tetragonal SrCa₂LaRu [P4/mmm]
functional: DFT (r2SCAN)
volume: 36.5 Å^3/atom

cubic Hg₃OCl₄ [P2₁3]
functional: DFT (r2SCAN)
volume: 25.3 Å^3/atom
observed: volume = 24.81 Å³/atom (diffraction)

orthorhombic La₂SeS [Pmmn]
functional: r2SCAN+rVV10
volume: 26.7 Å^3/atom

monoclinic K₅BiO₅ [C2/c]
functional: DFT (r2SCAN)
volume: 19.5 Å^3/atom

orthorhombic YbNiGa₄ [Cmcm]
functional: DFT (r2SCAN)
volume: 16.6 Å^3/atom

trigonal SrPbMnBr₆ [P3̄1c]
functional: r2SCAN+U+rVV10
volume: 32.9 Å^3/atom

tetragonal BaLaRhO₄ [I4mm]
functional: DFT (r2SCAN)
volume: 14.6 Å^3/atom

monoclinic PSe₃Cl [P2₁]
functional: r2SCAN+rVV10
volume: 29.4 Å^3/atom

trigonal NiIrGa [P3m1]
functional: DFT (r2SCAN)
volume: 12.8 Å^3/atom

orthorhombic Ag₂MgCr₂O₈ [Amm2]
functional: DFT (r2SCAN)
volume: 13.8 Å^3/atom

orthorhombic NbRuPtCu [Pmmm]
functional: DFT (r2SCAN)
volume: 14.4 Å^3/atom

monoclinic LaY₆Al₂ [C2/m]
functional: DFT (r2SCAN)
volume: 30.0 Å^3/atom

orthorhombic Ca₂Zn₂Sn₃ [Cmcm]
functional: DFT (r2SCAN)
volume: 24.9 Å^3/atom

trigonal Sr₂MgNiIn₆ [P3̄m1]
functional: DFT (r2SCAN)
volume: 26.3 Å^3/atom

tetragonal La₂MgCu [P4/mmm]
functional: DFT (r2SCAN)
volume: 27.7 Å^3/atom

ZrTi2AuC [P4/mmm]
functional: DFT (r2SCAN)
volume: 15.8 Å^3/atom